Simulation summary

K2CdGe (space group Cmcm); LDA; bulk modulus B_0: 22 GPa
Pd7Tl (space group Fm-3m); OFR2; DOS within ~0.2 eV of E_F: 1.398 states/eV per atom
Ca1 I3 In1 (space group No. 11); HSE06+BSE; real part of the complex refractive index at 589 nm with excitonic effects: 2.560
Al1 Ga3 S2 Se1 Te1 (space group No. 1); HSE06+D3; cell volume per atom: 25.0 Å³ per atom
Pd1 Ru3 Sc4 (space group No. 65); PBEsol; cell volume per atom: 16.1 Å³ per atom
Na1 O4 U1 (space group No. 166), +2.4% biaxial strain in the (0001) plane; PBEsol; cell volume per atom: 13.6 Å³ per atom [measured: unstrained Na1 O4 U1 (R-3m): volume = 13.28 Å³/atom (diffraction)]
C12H16NiO2S8 (space group No. 2); vdW-DF3-opt2; computed band gap: 0.61 eV
zinc-blende ZnSe (space group No. 216), started as R3m; r2SCAN; crystallographic density D_x: 5.272 g/cm³; average distance from each atom to its closest neighbor: 2.453 Å; cell parameter a: 5.666 Å; minimum pair distance r_min around Zn sites: 2.453 Å [measured: density = 5.28 g/cm³ (sphalerite), a = 5.669 Å (300 K)]